Ga2AlBP4 (space group I-42m)
functional: GFN1-xTB (tight binding)
volume: 19.3 Å³/atom

SrCa2O3 (space group P-3m1)
functional: DFT-LDA
volume: 14.1 Å³/atom

ZrAuCl6 (space group P-1), -3% biaxial strain in the (010) plane
functional: r²SCAN+D3(BJ)-ATM
volume: 24.5 Å³/atom

Sr2Cu2Zn (space group Immm)
functional: GGA-PBEsol
volume: 23.6 Å³/atom

AlBiO4 (space group Cmmm)
functional: GGA-PBEsol
volume: 11.3 Å³/atom

YRuGeSi2 (space group Fmm2)
functional: GGA-PBEsol
volume: 17.3 Å³/atom

TiAl2 (space group Cmmm), -3% biaxial strain in the (100) plane
functional: r²SCAN
volume: 15.1 Å³/atom
expt.: unstrained TiAl2 (Cmmm): volume = 16.09 Å³/atom (diffraction)

Au3InSb (space group P-6m2)
functional: GGA-PBEsol
volume: 21.7 Å³/atom